DFT results

Within GGA-PBE, Hf4OsCu3 [I41/amd] is found to have a density of 13.23 g/cm^3, an E_compound − E_competing phases of 26 meV/atom, a cohesive energy (E_coh) of 5.85 eV atom⁻¹ and a DOS at the Fermi level of 0.84 per eV per atom.
K₂EuNbO₄S [P4/nmm] was studied in PBEsol with Hubbard-I f levels, where its calculated electronic gap Eg in the Hubbard-I treatment, where it is closed or a 4f state defines it equals 3.0 eV.
Within G0W0 with the Bethe-Salpeter equation (from r2SCAN), InTaCl₆ [C2/c] (remark: estimated for the indirect exciton, with the direct one at 3.41 eV) is found to have a calculated Eg^opt (G0W0+BSE) of 3.33 eV.
krettnichite (PbMn₂V₂O₈(OH)₂) was studied in r2SCAN+rVV10, where its magnetic moment per atom equals 0.00 Bohr magnetons per atom.
Within r²SCAN, Ru₃Sn₄As₃ [Im3̄m] is found to have an E_form of -0.16 eV atom⁻¹.
SiNF [Pca2₁] was studied in r2SCAN+D4, where its E_form equals -2.22 eV atom⁻¹.
Within r2SCAN+U, FeScIrO6 [P312] is found to have a cell volume per atom of 11.2 Å³/atom.
Within GGA-PBE, Li₇Sn [R3̄m] is found to have an E_form of -0.22 eV atom⁻¹.
InI [Cmcm] was studied in DD-RSH-CAM with spin-orbit coupling, where its calculated VBM–CBM gap equals 1.40 eV.
CaCuP [P6₃/mmc] was studied in r2SCAN+rVV10, where its magnetic moment per atom equals 0.00 Bohr magnetons per atom.
KMn2AsS [I4mm] was studied in r²SCAN, where its density equals 3.71 g/cm^3, its E_compound − E_competing phases equals -20 meV/atom and its cohesive energy (E_coh) equals 3.56 eV atom⁻¹.
KCON [R3̄c] was studied in r2SCAN+rVV10, where its density equals 2.45 g/cm^3, its E_compound − E_competing phases equals -58 meV/atom and its cohesive energy (E_coh) equals 5.25 eV atom⁻¹.
KCo₃Te₃ [C2/m] was studied in r2SCAN+rVV10, where its E_form equals -0.24 eV atom⁻¹.
Within r²SCAN, RbNi₂AsP [P4/nmm] is found to have a shear modulus μ of 25 GPa and an elastic modulus of 63 GPa.
Within r²SCAN, Zr₃Se₄S₂ [C2/m] is found to have a reaction energy for loss of selenium as a solid of 1.10 eV atom⁻¹ and a mass fraction released as Se in the first step of 8.1 %.
ordered SmMg₁.₅Cd₀.₅ [R3̄m] was studied in the Hubbard-I limit (on PBEsol, with multiplets scaled to measurement), where its energy of the unoccupied 4f level above the Fermi level equals 0.42 eV and its lanthanide valence in the Hubbard-I approximation equals 3.